MoAs2 [C2/m] was studied in PBEsol, where its cell volume per atom equals 17 Å^3/atom. Experimentally, MoAs2 (C2) has a volume of 16.77 Å³/atom (diffraction).
tetragonal MnVBaP2 [I-4m2, No. 119] was studied in PBEsol (remark: doubtful), where its cell volume per atom equals 19 Å^3/atom.